## cubic perovskite BaMoO3 in Pm-3m, no spin
r²SCAN results
ΔE$_{f}$: -2.62 eV per atom
experiment: BaMoO3 (Pm-3m): formation enthalpy = -1227 kJ/mol (give or take 0.031, at 298 K, by bomb calorimetry and emf)